The (110) surface of MgZn4O5 (space group I4/mmm) (4.3 Å film) was studied in GGA-PBEsol, where its electron affinity (EA) equals 3.94 eV. Measurements on Zn0.8Mg0.2O (P63mc) find an electron affinity of 3.7 eV (film, UPS and UV-vis Tauc gap).